In experiments on PtSn2 (Fm-3m), the volume is 22.19 Å³/atom (diffraction). optB86b-vdW predicts that fluorite-type PtSn2 has a cell volume per atom of 23.0 A^3/atom.